{"compound": "Cd2SeTe", "space_group": "#122", "system": "pressurized to 0.5 GPa", "method": "PBEsol", "V/N [Å3/atom]": 31}
{"compound": "Pt2B", "space_group": "Pnnm", "method": "PET-OMat-S (machine-learned potential)", "V/N [Å3/atom]": 13}
{"compound": "Mg2CdZnS4", "space_group": "Amm2", "method": "r2SCAN", "V/N [Å3/atom]": 23}
{"compound": "Au2ZnSnTe4", "space_group": "#82", "method": "PBEsol", "V/N [Å3/atom]": 31}
{"compound": "TaTi2SiC4", "space_group": "#156", "method": "HSEsol", "V/N [Å3/atom]": 12}
{"compound": "Sc4As3S", "space_group": "#65", "method": "LDA", "V/N [Å3/atom]": 19}
{"compound": "Zn2SO", "space_group": "#6", "method": "HSE06", "V/N [Å3/atom]": 16}
{"compound": "Cd4ZnSe5", "space_group": "I-4m2", "method": "Stillinger-Weber (force field)", "V/N [Å3/atom]": 27}
{"compound": "MgCd2HgSSe3", "space_group": "#6", "method": "BEEF-vdW", "V/N [Å3/atom]": 29}
{"compound": "BaWSe4", "space_group": "#88", "method": "r2SCAN", "V/N [Å3/atom]": 33}
{"compound": "MgNiO2", "space_group": "Pmmm", "system": "-3% uniaxial strain along [001]", "method": "HSE06", "V/N [Å3/atom]": 9}
{"compound": "MgZrN2", "space_group": "R-3m", "system": "at 5 GPa", "method": "PET-OMat-S (machine-learned potential)", "V/N [Å3/atom]": 11}
{"compound": "K4SnPbSe2Te2", "space_group": "#6", "method": "PBEsol", "V/N [Å3/atom]": 39}
{"compound": "Nb3Au2", "space_group": "I4/mmm", "system": "+2.4% biaxial strain in the (001) plane", "observed": "unstrained Nb3Au2 (I4/mmm): volume = 17.34 Å³/atom (diffraction)", "method": "r2SCAN", "V/N [Å3/atom]": 18}
{"compound": "La6BiS12", "space_group": "R-3", "method": "MACE-MPA-0 (machine-learned potential)", "V/N [Å3/atom]": 28}
{"compound": "KCuC2", "space_group": "C2/m", "observed": "KCuC2 (P42/mmc): volume = 22.92 Å³/atom (diffraction)", "method": "PET-MAD-S 1.6+D3(BJ) (machine-learned potential)", "V/N [Å3/atom]": 22}
{"compound": "Ta3Ag2", "space_group": "#69", "method": "EAM (force field)", "remark": "doubtful: it relaxed to a cell whose proportions differ from the given one's by over 8%", "V/N [Å3/atom]": 18}
{"compound": "Zr2CAs", "space_group": "#194", "method": "LDA", "V/N [Å3/atom]": 16}
{"compound": "α-Ta2C", "space_group": "#164", "observed": "volume = 13.77 Å³/atom (293 K, diffraction)", "method": "PET-MAD-S 1.6 (machine-learned potential)", "V/N [Å3/atom]": 14}
{"compound": "AgCuIn2Bi2", "space_group": "#22", "method": "vdW-DF-C09", "V/N [Å3/atom]": 24}
{"compound": "Pb3O4", "space_group": "#55", "observed": "Pb3O4 (P42/mbc): volume = 18.20 Å³/atom (293 K, diffraction)", "method": "PET-MAD-S 1.6 (machine-learned potential)", "V/N [Å3/atom]": 17}
{"compound": "Ta2MoN3", "space_group": "#155", "system": "+2% [0001] uniaxial strain", "method": "r2SCAN", "V/N [Å3/atom]": 11}
{"compound": "Hf4Se7S", "space_group": "Cm", "method": "LDA", "V/N [Å3/atom]": 23}
{"compound": "CdPbSeTe", "space_group": "P3m1", "system": "at 1.5 GPa", "method": "LDA", "V/N [Å3/atom]": 30}
{"compound": "K6OTe2", "space_group": "Fm-3m", "method": "SevenNet-l3i5 (machine-learned potential)", "V/N [Å3/atom]": 34}
{"compound": "RbKNaF3", "space_group": "Imm2", "method": "r2SCAN", "V/N [Å3/atom]": 19}
{"compound": "Zn3Si", "space_group": "#65", "method": "LDA", "V/N [Å3/atom]": 14}
{"compound": "Mg2Zn3S2Te3", "space_group": "#160", "method": "r2SCAN", "V/N [Å3/atom]": 26}
{"compound": "InGaTe2", "space_group": "#160", "method": "r2SCAN+D3(BJ)", "V/N [Å3/atom]": 33}
{"compound": "LaNiPdAs2", "space_group": "#22", "method": "HSE06", "V/N [Å3/atom]": 18}
{"compound": "CdPbPAs", "space_group": "R3m", "method": "PBEsol", "V/N [Å3/atom]": 28}
{"compound": "In3AlP3As", "space_group": "Amm2", "system": "-2.4% biaxial strain in the (010) plane", "method": "r2SCAN+D3(BJ)-ATM", "V/N [Å3/atom]": 24}